Computed values

## orthorhombic RhPtGe2 [Pmn21, No. 31]
mBEEF results
remark: doubtful: it includes the strain energy of another functional's geometry
enthalpy of formation: -0.68 eV per atom

## MnAgIn2Se4 [I-42m]
DFT-PBEsol results
calculated E_gap: 0.00 eV

## simple cubic polonium, (311) facet, 11.9 Å slab
DFT-r2SCAN results
calculated E_gap: 0.00 eV
experiment: bulk Po (Pm-3m): band gap 0 eV (metallic, no gap)

## CrRu3 [P63/mmc], (0001) surface, 10.6 Å film
DFT-PBEsol results
E_vac − E_F: 4.96 eV

## monoclinic iridium pernitride [P21/c, No. 14], point defect Ru_Ir, 1-in-12 replacement
DFT-r2SCAN results
lattice constant a: 4.842 angstrom
b-axis length: 4.897 angstrom
unit-cell edge length c: 4.880 angstrom
mean dopant–neighbour distance over the 6 closest atoms: 2.069 angstrom
change in cell volume per atom: -0.094 %

## triclinic In2SiO5 [P-1, No. 2], point defect V_Si[0] (site 1 of 2), relative to the pure elements, supercell of 32 atoms
DFT-HSE06 results
formation energy E_f: 15.01 eV

## ZnAl2Se3Te [P1], neutral Al vacancy (site 2 of 2), 35-atom cell
r²SCAN+D4 results
total spin magnetic moment of the cell: 1 μB
maximum local spin moment: 0.307 μB

## CaIrO3-type magnesium metagermanate, point defect In_Ge, 16.7% In doping
WC results
calculated largest spacing between adjacent energy levels near the Fermi level: 2.287 eV
calculated HOMO-LUMO energy gap ΔE_HL: 0.000 eV
experiment: undoped MgGeO3 (Pbca): optical gap 5.68 eV (polycrystal, 295 K, diffuse reflectance)

## trigonal Hf3Zr3PdSb2 [P31m, No. 157], point defect Pd_Zr[0], 27-atom simulation cell
DFT-HSE06 results
density of states within about 0.4 eV of the Fermi energy: 0.543 states/eV per atom

## Y4PtZn2Al [R-3m], (11-20) surface, 9.9 Å film
DFT-PBEsol results
E_vac − E_F: 3.42 eV

## MgRuNiGa [F-43m], (110) surface, 6.3 Å film
DFT-r2SCAN results
surface energy γ: 1.76 J m-2

## orthorhombic ScAsTe [Pnma, No. 62]
DFT-PBEsol results
enthalpy of formation: -1.05 eV per atom

## YNiSiN [P4/nmm], (100) surface, 5.4 Å film
DFT-HSE06 results
remark: doubtful
density of states within about 0.2 eV of the Fermi energy: 0.277 states/eV per atom

## monoclinic Ni2Al9 [P21/c, No. 14], point defect Hg_Al (site 5 of 5), 1-in-36 replacement
MS1 results
density of states within about 0.4 eV of the Fermi energy: 0.314 states/eV per atom

## trigonal AgCu2 [P3112, No. 151], (0001) facet, 13.0 Å slab
r²SCAN+SOC results
remark: doubtful: it includes the strain energy of another functional's geometry
surface energy γ: 1.19 J m-2

## monoclinic CdClI [P21/m, No. 11], 2D sheet, 2 monolayers
r²SCAN+D3(BJ)+SOC results
cleavage energy: 0.17 J m-2